Computed values

Within PBEsol, Ga5Al2SbAs6 (space group R3m) (+1% [11-20] uniaxial strain) (remark: without LO-TO splitting) is found to have an ω_max(Γ) of 367 1/cm.

TiTeHBr (space group R3m) (fixed ZrTeHBr cell) was studied in r²SCAN+D3(BJ) (remark: without LO-TO splitting), where its ω_max(Γ) equals 861 1/cm.

Within r2SCAN, MnFeZn4 (space group P4/mmm) (+1.6% [100] uniaxial strain, lateral dimensions fixed) (remark: without LO-TO splitting) is found to have an ω_max(Γ) of 232 1/cm.

Zn6PbS6Se (space group R3m) was studied in PET-OMat-S (machine-learned potential) (remark: without LO-TO splitting), where its ω_max(Γ) equals 325 1/cm.

alpha-rhombohedral B (10 GPa) was studied in PBEsol (remark: without LO-TO splitting), where its ω_max(Γ) equals 1237 1/cm.

Within r2SCAN, rhombohedral BaTiO3 (space group R3m) (+2.25% [11-20] uniaxial strain, lateral dimensions fixed) (remark: without LO-TO splitting) is found to have an ω_max(Γ) of 543 1/cm. Measurements on unstrained BaTiO3 (R3m) find a highest zone-centre phonon of 522 cm⁻¹ (single crystal, Raman scattering).

Within r2SCAN, Ba2Au3Si (space group Pmm2) (remark: without LO-TO splitting) is found to have an ω_max(Γ) of 313 1/cm.

Ti4RuPd (space group P4/mmm) (-2% biaxial strain in the (001) plane) was studied in HSE06 (remark: without LO-TO splitting), where its ω_max(Γ) equals 353 1/cm.

Within PBEsol, La2YFe3Si6 (space group C2/m) (+3.38% [100]/[010] shear strain) (remark: without LO-TO splitting) is found to have an ω_max(Γ) of 403 1/cm.

ordered PbHf0.5Ti0.5O3 (space group Imm2) was studied in PBEsol (remark: without LO-TO splitting), where its ω_max(Γ) equals 789 1/cm.

MgCd2S3 (space group Immm) (+1.5% [010]/[001] shear strain) was studied in PBEsol (remark: without LO-TO splitting), where its ω_max(Γ) equals 257 1/cm.

Within PET-MAD-S 1.6 (machine-learned potential), SrHfN2 (space group R-3m) (fixed CaHfN2 cell) (remark: without LO-TO splitting) is found to have an ω_max(Γ) of 693 1/cm.